DFT results

PET-OMat-S+D3(BJ) (machine-learned potential) run on ZrSiS [P4/nmm], -3% biaxial strain in the (110) plane finished: cell volume per atom = 15.7 Å³ per atom [expt.: unstrained ZrSiS (P4/nmm): volume 16.86 Å³/atom (diffraction)]
PBEsol run on InMnVH6 [P312] finished: cell volume per atom = 9.9 Å³ per atom
BEEF-vdW run on orthorhombic CoNiSi2 [Pmn2_1], [010]–[001] shear strain: +1.8% finished: N(E) within ~0.4 eV of EF = 0.420 states/eV per atom
PBEsol run on rhombohedral Ti2CoNiSi2 [R3m] finished: heat of formation = -0.43 eV/atom
PBEsol run on orthorhombic Ru4CoNi3 [Imm2] finished: unit-cell edge length a = 2.616 Å, unit cell dimension b = 16.21 Å, unit-cell edge length c = 4.528 Å, volumetric mass density = 11.06 g/cm^3, average distance from each atom to its closest neighbor = 2.516 Å, shortest Ru–neighbor distance in the first coordination shell = 2.506 Å
r2SCAN run on rhombohedral Ge4S2SeTe [R3m] finished: heat of formation = -0.11 eV/atom
PET-OMAD-S (machine-learned potential) run on monoclinic Bi2YS4Cl [C2/m], in the unit cell of Bi2InS4Cl finished: K0 = 61 GPa
GW (G0W0 from r2SCAN) run on trigonal LaScAl2O6 [P-3m1], +1.5% strain along the [11-20] axis, no transverse cell relaxation finished: calculated band gap Eg = 5.31 eV
r2SCAN run on orthorhombic CsPbBr3 [Pnma], uniaxial [001] strain of +1% finished: maximum first-shell Pb–neighbour separation r_max = 3.248 Å, average strain perpendicular to the loading direction = -0.271 %
r2SCAN run on triclinic Cd2Ge2PBi2As [P1], P1 atomic arrangement with 50% mixed pairs finished: heat of formation = 0.03 eV/atom
r2SCAN run on tetragonal Ga2PtNiN [P4/mmm], under 10 GPa finished: unit-cell edge length a = 4.032 Å, unit-cell edge length c = 3.687 Å, volumetric mass density = 11.28 g/cm^3, average distance from each atom to its closest neighbor = 2.090 Å, mean Ga-site bond distance (CN = 2) = 2.016 Å
r2SCAN0 run on trigonal CaBAsO5 [P3_121] finished: calculated band gap Eg = 6.34 eV
HSE12s run on tetragonal FeGaO4 [I4_1md], ε_biax = -0.8% in the (001) plane (remark: doubtful: the gap is so narrow that the bands may be crossed or inverted) finished: calculated band gap Eg = 0.12 eV
r2SCAN run on triclinic CuGaCl3Br [P1] finished: K0 = 11 GPa
BEEF-vdW run on tetragonal In5PSb4 [I-4], under 3 GPa finished: cell volume per atom = 32.7 Å³ per atom
r2SCAN run on orthorhombic Mg3GaSn4 [Pmmm] finished: maximum first-shell Ga–neighbour separation r_max = 3.232 Å
r2SCAN run on rhombohedral ZrV3O6 [R-3] finished: cell volume per atom = 12.0 Å³ per atom
PBEsol+DMFT run on tetragonal CaCoAs2 [P4/nmm], under 6 GPa finished: maximum long-time d-shell magnetic moment in the paramagnetic phase = 0.273 μ_B, largest instantaneous d-shell magnetic moment = 1.396 μ_B, quasiparticle mass enhancement 1/Z = 1.346
LDA run on cubic Hf2CrMn [Fm-3m], uniaxial [111] strain of -2% finished: cell volume per atom = 15.1 Å³ per atom
r2SCAN+D3(BJ) run on monoclinic C4H8N2Te4 [C2/m] finished: N(E) within ~0.4 eV of EF = 0.087 states/eV per atom
MS0 run on orthorhombic NbN [Cmcm] finished: cell volume per atom = 10.8 Å³ per atom [expt.: NbN (Fm-3m): volume 10.47 Å³/atom (diffraction)]
vdW-DF-cx run on orthorhombic MgCaSTe [Amm2] finished: effective mass of electrons = 0.21 m_e
PBEsol run on CePdAs2 [P4/nmm] finished: K0 = 107 GPa
rVV10 run on C6H5ClN2 [P-1] finished: heat of formation = -0.12 eV/atom